[DFT (PBEsol)] USb₂ (Pnma, No. 62): compression modulus = 79 GPa; vs expt.: USb2 (tetragonal anti-Cu2Sb type, P4/nmm): bulk modulus 68.7 GPa (300 K, powder X-ray diffraction in diamond anvil cell)